Compound & Space group & System & Functional & Remark & Result & measured \\
\hline
La$_{2}$Ir$_{3}$CuGa$_{4}$ & #115 & +1% biaxial strain parallel to (110) & optPBE-vdW & - & density of states N(E) averaged over approximately E$_{F}$ ± 0.2 eV 0.712 states/eV per atom & - \\
Sc6TeSe & Amm2 & +3% biaxial strain in the (001) plane, other dimensions held & HISS+SOC & doubtful: the average over energy may be far from the value at the Fermi level itself, and can even change the other way & density of states N(E) averaged over approximately E$_{F}$ ± 0.2 eV 0.841 states/eV per atom & - \\
AgCu4NiSn2 & Pm & +2% biaxial strain in the (010) plane & WC & - & density of states N(E) averaged over approximately E$_{F}$ ± 0.2 eV 0.399 states/eV per atom; strain energy E$_{s}$ 5.814 meV atom⁻¹; average in-plane stress (tensile positive) 2.974 GPa & - \\
hexagonal Cd2WNbN4 & P-6m2 & external pressure of 2.5 GPa & DFT-r2SCAN & - & density of states N(E) averaged over approximately E$_{F}$ ± 0.2 eV 0.353 states/eV per atom & - \\
ZrAu$_{3}$ & #59 & +1.5% biaxial strain parallel to (010) & DFT-PBEsol & - & density of states N(E) averaged over approximately E$_{F}$ ± 0.2 eV 0.505 states/eV per atom; strain energy E$_{s}$ 5.128 meV atom⁻¹; average in-plane stress (tensile positive) 3.154 GPa & - \\
Hf$_{2}$O & #164 & - & DFT (LDA) & - & density of states N(E) averaged over approximately E$_{F}$ ± 0.2 eV 0.267 states/eV per atom; mean Fermi velocity ⟨v$_{F}$⟩ 5.652 10⁵ m/s & - \\
InN & #187 & - & DFT-HSE06 & - & density of states N(E) averaged over approximately E$_{F}$ ± 0.2 eV 0.061 states/eV per atom & - \\
LaBi & P4/mmm & - & WC & doubtful & density of states N(E) averaged over approximately E$_{F}$ ± 0.2 eV 0.488 states/eV per atom; mean Fermi velocity ⟨v$_{F}$⟩ 3.590 10⁵ m/s & - \\
Pd4Cu3Sn2 & C2/m & - & DFT (LDA) & - & density of states N(E) averaged over approximately E$_{F}$ ± 0.2 eV 0.280 states/eV per atom & - \\
ScTa$_{2}$In$_{3}$ & #65 & - & MGGAC & - & density of states N(E) averaged over approximately E$_{F}$ ± 0.2 eV 0.526 states/eV per atom & - \\
AlB2-type TiB2 & P6/mmm & +1.12% shear strain between [1-100] and [11-20] & DFT (LDA) & - & density of states N(E) averaged over approximately E$_{F}$ ± 0.2 eV 0.126 states/eV per atom; strain energy E$_{s}$ 1.018 meV atom⁻¹; shear stress component 3.567 GPa & - \\
Ge2Mg2SeTe3 & P3m1 & - & r2SCAN+rVV10 & - & density of states N(E) averaged over approximately E$_{F}$ ± 0.2 eV 0.175 states/eV per atom & - \\
CsCoCl$_{3}$ & #194 & +1.5% biaxial strain parallel to (0001) & DFT-PBEsol & - & density of states N(E) averaged over approximately E$_{F}$ ± 0.2 eV 0.890 states/eV per atom; spin polarization ratio near the Fermi energy -98.02 %; largest on-site spin moment 2.434 μB; average in-plane stress (tensile positive) 0.542 GPa & unstrained CsCoCl3 (P63/mmc): ordered moment = 3.11 μB (single crystal, for Co, neutron diffraction) \\
Ce3Ni2B2N3 & I4/mmm & - & SOGGA11 & - & density of states N(E) averaged over approximately E$_{F}$ ± 0.2 eV 1.076 states/eV per atom & - \\
Os$_{4}$FeGa$_{5}$ & #123 & -0.8% biaxial strain parallel to (110) & DFT-r2SCAN & - & density of states N(E) averaged over approximately E$_{F}$ ± 0.2 eV 0.664 states/eV per atom; spin polarization ratio near the Fermi energy -17.90 %; largest on-site spin moment 2.134 μB & - \\
IrPt$_{5}$ & #12 & - & DFT-PBEsol & - & density of states N(E) averaged over approximately E$_{F}$ ± 0.2 eV 1.558 states/eV per atom & - \\